Simulation summary

Within r2SCAN0, an In-on-Ga substitution (next to 4 Sb) in Ga2AlAsSb2 (space group P21) (substitution level 1/8) (remark: doubtful) is found to have a calculated largest gap near E_F of 1.307 eV and a calculated HOMO-LUMO gap of 1.307 eV.
A La-on-Y substitution in yttrium orthoaluminate (YAlO3) (space group Imma) (substitution level 1/8) was studied in r2SCAN meta-GGA, where its calculated largest gap near E_F equals 4.842 eV and its calculated HOMO-LUMO gap equals 4.842 eV.
A Ga-on-Ge substitution in Sn2GeSiO8 (space group Cmmm) (substitution level 1/4) was studied in r2SCAN meta-GGA, where its calculated largest gap near E_F equals 2.347 eV and its calculated HOMO-LUMO gap equals 0.000 eV.
Within TASK, a neutral P interstitial in WZ indium phosphide (supercell of 36 atoms) is found to have a calculated largest gap near E_F of 0.387 eV and a calculated HOMO-LUMO gap of 0.285 eV. When InP (P63mc) is measured, the band gap is 1.42 eV (nanostructure, 300 K, photoluminescence).
Within PBE0@PBE, SnSi3C4 (space group P3m1) (under -1.5% of biaxial strain in the (0001) plane (on the ordered crystal's own axes)) is found to have a calculated largest gap near E_F of 2.376 eV and a calculated HOMO-LUMO gap of 2.376 eV.
A Pb-on-Ga substitution (site 1 of 3) in ordered In0.25Ga0.75N (space group P3m1) (substitution level 1/12) was studied in PBEsol+D3, where its calculated largest gap near E_F equals 0.353 eV and its calculated HOMO-LUMO gap equals 0.000 eV. In the lab, In0.25Ga0.75N (alloy, P63mc) shows a band gap of 2.55 eV (film, 105 nm, 295 K, optical transmission).
Within DFT (PBEsol), Ta substituting for W in tetragonal WO3 (space group P4/ncc) (1 in 8) (remark: doubtful) is found to have a calculated largest gap near E_F of 0.430 eV. Experimentally, undoped WO3 (phase not stated) has a band gap of 2.7 eV (indirect, approximate).
Within HSEsol, ZrSn3S8 (space group R-3m) is found to have a calculated largest gap near E_F of 1.425 eV and a calculated HOMO-LUMO gap of 1.425 eV.
A neutral missing S atom (site 1 of 4) in ordered W0.25Mo0.75S2 (space group Pmm2) (supercell of 24 atoms) was studied in PBE0@PBE, where its calculated largest gap near E_F equals 1.406 eV and its calculated HOMO-LUMO gap equals 1.406 eV.
Li2ZrTeO6 (space group R3) was studied in r2SCAN meta-GGA, where its calculated largest gap near E_F equals 3.736 eV and its calculated HOMO-LUMO gap equals 3.736 eV. Measurements on Li2ZrTeO6 (R3) find a band gap of 4.06 eV.
Within r2SCAN meta-GGA, a neutral Sc antisite on the In site (site 2 of 2) in ordered Sc0.5In0.5N (space group P2/m) (supercell of 24 atoms) is found to have a calculated largest gap near E_F of 1.699 eV and a calculated HOMO-LUMO gap of 1.699 eV.
Within DFT (PBEsol), a Ru-on-Mn substitution (site 1 of 2) in MgMn4O6 (space group P-1) (substitution level 1/12) is found to have a calculated largest gap near E_F of 0.327 eV and a calculated HOMO-LUMO gap of 0.327 eV.
K2MnS2 (space group Ibam) was studied in revPBE (remark: not the ground state), where its calculated largest gap near E_F equals 1.062 eV and its calculated HOMO-LUMO gap equals 1.062 eV.
Within HSE06 hybrid DFT, a Zr-on-Ti substitution in dolomite-type BaB2TiO6 (space group R-3) (substitution level 1/4) is found to have a calculated largest gap near E_F of 4.295 eV and a calculated HOMO-LUMO gap of 4.295 eV.
Within B3LYP, a Sb-on-Mn substitution in Sc2MnSe4 (space group I41/amd) (substitution level 1/4) (remark: doubtful: the moment doesn't fit the electron count, so bands are partly filled on this k-mesh) is found to have a calculated largest gap near E_F of 0.922 eV, a calculated HOMO-LUMO gap of 0.000 eV, a total spin moment per cell of 14.5 μ_B and a maximum local spin moment of 4.410 μ_B.
Within DFT (PBE), a neutral Ga interstitial in ordered Ga0.5Al0.5N (space group P3m1) (supercell of 36 atoms) is found to have a calculated largest gap near E_F of 1.636 eV and a calculated HOMO-LUMO gap of 0.000 eV.
A neutral missing Se atom (site 2 of 3) in WMo3S5Se3 (space group Cm) (supercell of 24 atoms) was studied in GFN1-xTB (tight binding) (remark: doubtful: it relaxed to a cell whose proportions differ from the given one's by over 8%), where its calculated largest gap near E_F equals 0.455 eV and its calculated HOMO-LUMO gap equals 0.455 eV.
Within DFT (PBE), MgCdZn2O4 (space group Pm) is found to have a calculated largest gap near E_F of 0.785 eV and a calculated HOMO-LUMO gap of 0.785 eV.
Within DFT-LDA, a Ge-on-Al substitution (3-fold site) in Al2CS (space group R3m) (7.14% Ge-doped) is found to have a calculated largest gap near E_F of 0.894 eV and a calculated HOMO-LUMO gap of 0.000 eV.
Within PBE+D4, fluorite-type barium fluoride is found to have a calculated largest gap near E_F of 6.841 eV and a calculated HOMO-LUMO gap of 6.841 eV. When BaF2 (Fm-3m) is measured, the band gap is 10.6 eV (probably a direct gap, at 298 K, by two-photon absorption).
A neutral Ti antisite on the Hf site in a sheet of ordered Hf0.75Ti0.25Se2 (supercell of 36 atoms) was studied in HSE06 hybrid DFT, where its calculated largest gap near E_F equals 0.863 eV and its calculated HOMO-LUMO gap equals 0.863 eV.
A P-on-Se substitution in CdI2-type hafnium diselenide (5.56% P-doped) was studied in PW91, where its calculated largest gap near E_F equals 0.215 eV and its calculated HOMO-LUMO gap equals 0.000 eV. In experiments on undoped HfSe2 (P-3m1), the band gap is 1.1 eV.
A neutral missing Si atom in silicon carbide (SiC) (space group I-4m2) (biaxial ε_∥ = +1% on (001), 32 atoms/cell) was studied in DFT (PBE), where its calculated largest gap near E_F equals 0.317 eV and its calculated HOMO-LUMO gap equals 0.000 eV. Experiment gives undoped SiC (4H polytype, P63mc) a band gap of 3.26 eV.
Within WC, a Ge-on-Si substitution (site 2 of 3) in ordered Sn1.5Si1.5N4 (space group Pm) (substitution level 1/6) is found to have a calculated largest gap near E_F of 1.469 eV and a calculated HOMO-LUMO gap of 1.469 eV.
Within HSE06@PBE, delafossite AgAlO2 (space group R-3m) is found to have a calculated largest gap near E_F of 2.736 eV and a calculated HOMO-LUMO gap of 2.736 eV. In experiments on it, the optical gap is 3.6 eV (powder, diffuse reflectance).
A neutral O vacancy (next to 2 Cd and 4 Mg) in Mg5CdO6 (space group C2/m) (24-atom cell) was studied in mBJ, where its calculated largest gap near E_F equals 3.192 eV and its calculated HOMO-LUMO gap equals 3.192 eV.
Within DFT (PBEsol), InGa2P3 (space group I-4m2) is found to have a calculated largest gap near E_F of 1.142 eV and a calculated HOMO-LUMO gap of 1.142 eV.
A neutral missing Hg atom (site 1 of 3) in Cd3Hg3S2Se4 (space group P3m1) (supercell of 36 atoms) was studied in r2SCAN meta-GGA (remark: doubtful: the moment doesn't fit the electron count, so bands are partly filled on this k-mesh), where its calculated largest gap near E_F equals 0.236 eV and its calculated HOMO-LUMO gap equals 0.000 eV.
A Te-on-Cl substitution in scandium chloride (ScCl3) (space group R-3) (biaxial ε_∥ = +1.5% on (0001), doping level 1/24) was studied in r2SCANh (remark: doubtful), where its calculated largest gap near E_F equals 1.913 eV.
Within DFT-LDA, ordered W0.5Mo0.5Se2 (space group P-6m2) is found to have a calculated largest gap near E_F of 0.728 eV and a calculated HOMO-LUMO gap of 0.728 eV. As measured, W0.5Mo0.5Se2 (monolayer, P63/mmc) has an optical gap of 1.57 eV (monolayer, 300 K, photoluminescence).
A neutral O interstitial in BST50 (BaSrTi2O6) (space group Cm) (supercell of 30 atoms) was studied in DFT (PBEsol), where its calculated largest gap near E_F equals 2.006 eV and its calculated HOMO-LUMO gap equals 2.006 eV. Experiment gives BaSrTi2O6 (alloy, Pm-3m) a band gap of 3.46 eV (film, optical absorption edge).
Within revPBE, Ga substituting for Ge in Ge3N4 (space group I-43d) (1 in 12) is found to have a calculated largest gap near E_F of 1.862 eV and a calculated HOMO-LUMO gap of 0.000 eV.